DFT results

Q: What does PBE+D3(BJ) give for a sheet of Sn2Ge2SeS7 (remark: doubtful)?
A: The EA is 5.54 eV.

Q: What does DFT-r2SCAN give for the (110) surface plane of Ga2SSe (Pmn21) (slab thickness = 10.4 Å)?
A: The EA is 4.06 eV.

Q: What does DFT-PBEsol give for the (001) surface plane of C2Ca (I4/mmm) (slab thickness = 9.5 Å)?
A: The EA is 4.51 eV.

Q: What does DFT-PBE give for the (110) surface plane of MgPb4S6Sn (P2/m) (slab thickness = 7.2 Å)?
A: The EA is 3.67 eV.

In the lab, SnSe2 (P-3m1) shows an electron affinity of 5.18 eV (n-type).
Task: estimate the PBEsol+D3(BJ) result for a sheet of 1T-SnSe2 (P-3m1) (2 layers).
Answer: EA 5.37 eV

Task: estimate the PBE+D3 result for an atomically thin sheet of BiSSbTe2 (R3m) (2L) (remark: doubtful).
Answer: EA 4.11 eV

Q: What does DFT-r2SCAN give for substitutional Bi on the W site (Bi_W) in a sheet of SeTeW (1/12 substitution)?
A: The EA is 4.59 eV.

In the lab, CdTe (F-43m) shows an electron affinity of 4.28 eV.
Q: What does DFT-PBEsol give for the (110) surface of zinc-blende CdTe (F-43m) (4.6 Å film)?
A: The EA is 3.38 eV.